First-principles data

GaSnAs2 (space group R-3m), at 7.5 GPa
functional: SevenNet-l3i5 (machine-learned potential)
mean atomic volume: 20 Å³/atom

monoclinic LuYTa₂O₈ (space group #5)
functional: PBE
calculated direct gap E_g,dir: 4.278 eV

Zr₄SSe₇, sheet, biaxial in-plane strain ε = -1.5%
functional: GFN1-xTB (tight binding)
calculated band gap: 0.6 eV

monoclinic MgCd₆O₇ (space group #12)
functional: LDA
formation energy per atom: -1.6 eV/atom

rhombohedral Ba₃Au₂ (space group #148), (0001) plane strained biaxially by +2%
functional: r2SCAN+SOC
calculated band gap: 0.0 eV

B1 zirconium(IV) carbide, ε_[001] = +1.5%, uniaxial
functional: LDA
remark: without LO-TO splitting
highest phonon wavenumber at q = 0 (without LO–TO splitting): 460 cm^-1
measured: unstrained ZrC (Fm-3m): zone-centre TO phonon = 13 THz (zone-centre optical mode, TO and LO not distinguished)

trigonal Se (elemental selenium) (space group #152), shear strain of +1.2% between the [0001] and [112̄0] directions
functional: PBE+D3(BJ)
strain energy per atom: 0.438 meV atom⁻¹
τ_shear: 0.448 GPa

monoclinic YInN₂ (space group #8), (010) plane strained biaxially by +2.4%
functional: PBEsol
remark: doubtful
strain energy per atom: 15.79 meV atom⁻¹

TiPtSTe₃, sheet
functional: PBEsol
a: 3.679 Å
cell length b: 6.183 Å
mean distance to the closest neighbouring atom: 2.531 Å
vertical height h between the lowest and highest atoms: 3.441 Å
shortest S–X distance (X in the first shell): 2.360 Å
d_max from S to its first coordination shell: 2.479 Å

monoclinic Sn₂Pb₃Si₃ (space group #6), external pressure of 3 GPa
functional: PBE
calculated band gap: 0.0 eV

rhombohedral TiCr₃O₆ (space group #146)
functional: PBEsol
a: 4.885 Å
c-axis length: 13.82 Å
ρ: 5.229 g/cm3
mean distance to the closest neighbouring atom: 1.948 Å
shortest Cr–X distance (X in the first shell): 1.947 Å
d_max from Cr to its first coordination shell: 2.012 Å

tetragonal Li₄ZrTiSi₂O₁₀ (space group #99), (001) plane strained biaxially by -2.4%
functional: PBEsol
mean atomic volume: 10 Å³/atom

trigonal GaAlSb₂ (space group #156)
functional: MACE-MPA-0 (machine-learned potential)
mean atomic volume: 30 Å³/atom

Zn3HgTe4 (space group Amm2), Ima2 order
functional: PBEsol
energy per atom referenced to the P4̄3m atomic arrangement: 4.179 meV atom⁻¹

tetragonal PrTiO₂S (space group #123)
functional: PBE
remark: not the ground state
net magnetization: 0.5 μB per atom

cubic Cs₂GeCl₆ (caesium hexachlorogermanate) (space group #225)
functional: PBE
remark: doubtful
hole effective mass m_h* harmonically averaged over directions: 2.508 m0

cubic K₃As (tripotassium arsenide) (space group #225), (110) plane strained biaxially by +2%
functional: PBE+D3(BJ)
calculated direct gap E_g,dir: 0.595 eV

trigonal Mo₃ReS₆Se₂ (space group #156)
functional: LDA
calculated band gap: 0.0 eV

tetragonal NaLaSn₂O₆ (space group #123)
functional: MACE-MPA-0 (machine-learned potential)
remark: without LO-TO splitting
highest phonon wavenumber at q = 0 (without LO–TO splitting): 732 cm^-1

monoclinic Hg₅Se₂Te₃ (space group #5), (001) plane strained biaxially by -3%
functional: LDA
mean atomic volume: 30 Å³/atom

shandite-type Co₃Sn₂S₂, +1% biaxial strain parallel to (0001), zero out-of-plane strain
functional: HSE06
maximum local spin moment: 0.534 Bohr magnetons
measured: unstrained Co3Sn2S2 (rhombohedral shandite, R-3m): ordered moment = 0.33 μB (single crystal, for Co, 10 K, SQUID hysteresis loop)

cubic Lu₄Bi₃P (space group #221)
functional: PBE
remark: doubtful
bulk modulus: 61 GPa

AuSbS2 (space group P3m1), at 0.5 GPa
functional: LDA
calculated band gap: 0.0 eV

Li5ZrP3 (space group C2/c)
functional: HSEsol
calculated direct gap E_g,dir: 1.534 eV